r2SCAN+U run on monoclinic F1 Mn1 O4 S1 (space group C2/c, no. 15) finished: volume = 16.0 Å^3/atom
r2SCAN+U run on Li2VO2 (space group P-3m1) finished: volume = 8.7 Å^3/atom
r2SCAN run on BaSnSb2S6 (space group C2/c) finished: volume = 31.7 Å^3/atom
r2SCAN run on monoclinic Hf1 Li2 O3 (space group C2/c, no. 15) finished: volume = 9.9 Å^3/atom
r2SCAN+rVV10 run on NiCoMnMo4B7N7S8Cl6 (space group P3) finished: volume = 16.2 Å^3/atom
r2SCAN run on triclinic Hf1 O5 W1 (space group P-1, no. 2) finished: volume = 13.0 Å^3/atom
r2SCAN run on monoclinic C2 Ni2 Y1 (space group Cm, no. 8) finished: volume = 11.8 Å^3/atom
r2SCAN run on Ag3InHfO5 (space group Cmc21) finished: volume = 15.0 Å^3/atom
r2SCANh run on monoclinic Ag2 B1 F6 (space group Pm, no. 6) finished: volume = 15.9 Å^3/atom
r2SCAN run on trigonal Am1 La5 Pu1 Th8 (space group P3m1, no. 156) finished: volume = 33.4 Å^3/atom
r2SCAN+rVV10 run on trigonal Co1 Mg1 Sb2 (space group P-3m1, no. 164) finished: volume = 20.3 Å^3/atom
r2SCAN run on orthorhombic Ba1 Lu2 Se4 (space group Pnma, no. 62) finished: volume = 27.9 Å^3/atom [experimental value: volume = 27.54 Å³/atom (293 K, diffraction)]